DFT results

| Formula | Space group | System | Method | Remark | Atomic volume [Å³ per atom] | expt. |
|---|---|---|---|---|---|---|
| CsHSn | P21/m | - | r²SCAN | - | 34.4 | - |
| CaNSb | P21/m | - | GGA-PBEsol | - | 20.1 | - |
| V2CP2 | C2/m | - | vdW-DF-cx | - | 11.5 | - |
| Mg4O5Zn | I4/mmm | under biaxial strain of -1.2% in the (001) plane | rigid-ion Morse (force field) | - | 9.3 | - |
| Hf3P4V | P3m1 | - | r²SCAN | doubtful | 17.2 | - |
| MoZn4Zr | F-43m | under biaxial strain of -0.5% in the (111) plane | r²SCAN | - | 14.8 | - |
| CdMg2O6Zn3 | P3m1 | - | LDA | - | 9.7 | - |
| BaO2Zn | P3121 | -1% uniaxial strain parallel to [1-100] | HSE | - | 16.8 | unstrained BaO2Zn (P3121): volume = 16.84 Å³/atom (diffraction) |
| MgAg2SiS4 | I-42m | at 2 GPa | PET-OMat-S+D3(BJ) (machine-learned potential) | - | 20.6 | - |
| Al2Bi3GaH3Rb3 | R3 | - | r²SCAN | - | 28.1 | - |
| WMoRuPt | Ama2 | - | HSEsol+SOC | - | 14.7 | - |
| Ga3InP4 | Pm | at p = 3 GPa | GFN1-xTB (tight binding) | - | 22.3 | - |